First-principles data

Compound; Space group; System; Functional; Remark; Result; experimental value
NaGaP2Se3S3; P1; -; r2SCAN+D3(BJ); -; energy of formation -0.59 eV per atom; -
MoO3-II; -; uniaxial strain ∥ [001]: +1.5%; HISS+SOC; -; computed smallest direct gap 4.913 eV; MoO3 (orthorhombic alpha-MoO3, Pnma): smallest direct gap 3.2 eV (nanostructure, diffuse reflectance spectroscopy)
V2W; I4/mmm; -; PBEsol; without LO-TO splitting; top optical phonon 283 cm⁻¹; -
Mo3S3Se2Te; P3m1; -; HSE06; -; density of states within about 0.2 eV of the Fermi level 0.296 states/eV per atom; -